compound; symmetry; case; functional; remark; result; experiment
Na2Cd2GeSn; P-6m2; -; PBEsol+SOC; -; formation enthalpy -0.09 eV per atom; -
SiSe2; Ibam; external pressure of 6 GPa; PBEsol+D3(BJ); -; median optical transition energy 5.431 eV; -
magnesium mercury zinc sulfide Mg3HgZnS5; R3m; -; PBEsol; -; computed smallest direct gap 1.178 eV; -
palladium cobalt platinum germanide PdCo2PtGe2; Amm2; external pressure of 4.5 GPa; PBEsol; -; computed band gap Eg 0.00 eV; -
barium strontium magnesium germanide Ba4Sr3MgGe4; Pm; under biaxial strain of +2.25% in the (001) plane; HSE06; -; mean atomic volume 35.5 Å3/atom; -
Pb3GeS2Se2; Cmmm; -; PBEsol; -; formation enthalpy -0.44 eV per atom; -
PtNiCu3Al5; P4mm; -; r2SCAN; -; "elastic stiffness coefficient c33 189.8 GPa; elastic stiffness coefficient c44 111.3 GPa; Poisson's ratio from the Hill-averaged bulk and shear moduli 0.330; vL (polycrystal) 5.607 km/s; polycrystalline shear wave velocity 2.825 km/s; θD^el 401.5 K"; -
C12H8AgN5O3; C2; external pressure of 2 GPa; LDA; -; electron band mass 2.08 mₑ; -
tantalum aluminum silicide TaAlSi; P3112; -; PBEsol; -; mean atomic volume 15.3 Å3/atom; -
C28H32CdO9; C2; -; LDA; -; computed smallest direct gap 2.807 eV; -
strontium silver arsenide SrAgAs; P-6m2; -; PET-OMAD-S (machine-learned potential); -; "Voigt–Reuss–Hill shear modulus 30.15 GPa; Hill-averaged Young's modulus 76.11 GPa; elastic stiffness coefficient c11 125.6 GPa; elastic stiffness coefficient c12 51.26 GPa; elastic stiffness coefficient c13 18.71 GPa; elastic stiffness coefficient c33 77.04 GPa"; -
W2SeTe3; Pm; under biaxial strain of +2.25% in the (001) plane; HSE06+D3(BJ); -; computed band gap Eg 0.00 eV; -
rock-salt InN; Fm-3m; -; PBEsol; -; bulk modulus K 182 GPa; bulk modulus 170 GPa
CsKO8BrCl; R3m; -; vdW-DF; -; computed smallest direct gap 2.621 eV; -
lithium hafnium rhodium germanide LiHfRhGe; F-43m; -; PBEsol; -; mean atomic volume 14.6 Å3/atom; -
AgAlSiTe4; I-4; +2.4% uniaxial strain along [001], other dimensions held; LDA; -; electron band mass 0.54 mₑ; -
indium aluminum phosphide InAlP2; P3m1; using the InAlAs2 cell parameters; AK13; -; electron band mass 0.21 mₑ; -
palladium platinum antimonide PdPt2Sb2; R-3m; -; PBEsol; -; bulk modulus K 145 GPa; -
Sr2LuSbO6; C2/m; -; PBEsol; doubtful; hole effective mass (harmonic mean over directions) 1.395 mₑ; -
BaBiSe2F; P4/nmm; -; HSE06; -; electron band mass 0.15 mₑ; -
OsHBr2Cl4; C2/m; under biaxial strain of -3% in the (100) plane; HSE06+D3; -; net spin moment 0.38 μ_B/atom; -
TiTaCo3Ir intermetallic; R3m; -; PBEsol+DMFT; -; "largest long-lived d-shell local moment in the paramagnetic state 0.408 Bohr magnetons; maximum instantaneous local moment of a d shell 1.615 Bohr magnetons; effective mass enhancement 1.456"; -
SrAuBi intermetallic; P-6m2; -; PBEsol; -; bulk modulus K 47 GPa; -
TaRhCo4; F-43m; -; PBEsol; -; "D_calc 11.99 g/cc; mean distance to the closest neighbouring atom 2.462 Å; unit-cell edge length a 6.603 Å; avg. NN distance at the Rh site (16 neighbors) 2.767 Å"; -